{"compound": "HfZr2TiN4", "space_group": "Pmm2", "method": "PBE", "ΔHf [eV per atom]": -1.72}
{"compound": "GeSi2C2Sn", "space_group": "P3m1", "method": "MACE-MPA-0 (machine-learned potential)", "min. optical phonon freq. at Γ (imag. as negative) [1/cm]": 69.99}
{"compound": "Sn2SSe3", "space_group": "Pc", "system": "sheet, 2-layer-thick film", "method": "r²SCAN+D3(BJ)", "mean distance to the closest neighbouring atom [Å]": 2.644, "geometric thickness (center to center of the outermost atoms) [Å]": 9.363, "avg. interlayer spacing [Å]": 6.181}
{"compound": "AlN", "method": "SCAN", "remark": "doubtful: it includes the strain energy of another functional's geometry", "ΔHf [eV per atom]": -1.71, "expt.": "formation enthalpy = -318 kJ/mol (298 K, Kubaschewski thermochemical tables)"}
{"compound": "GeSe2(110)", "space_group": "I-42d", "system": "12.9 Å thin film", "method": "LDA", "remark": "doubtful: it includes the strain energy of another functional's geometry", "E_surf [J/m2]": 0.64}
{"compound": "NbVP2", "space_group": "Imm2", "system": "(010) surface, 9.9 Å film", "method": "PBE", "E_surf [J/m2]": 2.61}
{"compound": "HfSSe", "space_group": "Cm", "system": "sheet, 2-layer-thick film", "method": "PBE", "remark": "doubtful", "conduction-band effective mass [m_e]": 0.37}
{"compound": "AgAlSSe(010)", "space_group": "Cc", "system": "8.2 Å thin film", "method": "PBE", "ionization potential [eV]": 5.77}
{"compound": "Sc2InAlN4", "space_group": "Pmm2", "method": "HSE03", "calculated largest energy gap near the Fermi level [eV]": 2.134, "calculated HOMO-LUMO gap [eV]": 2.134}
{"compound": "AlGaTeSe", "system": "sheet", "method": "HSEsol", "calculated Eg [eV]": 2.41}
{"compound": "zinc-blende InAs", "space_group": "F-43m", "method": "revPBE", "atomic volume [Å^3/atom]": 30.3, "expt.": "volume = 27.79 Å³/atom (diffraction)"}
{"compound": "orthorhombic PdSe2", "space_group": "Pbca", "system": "neutral V(Pd) defect, Se-rich case, periodic cell with 24 atoms", "method": "optB88-vdW", "remark": "doubtful: it includes the strain energy of another functional's geometry", "E_f [eV]": 0.07}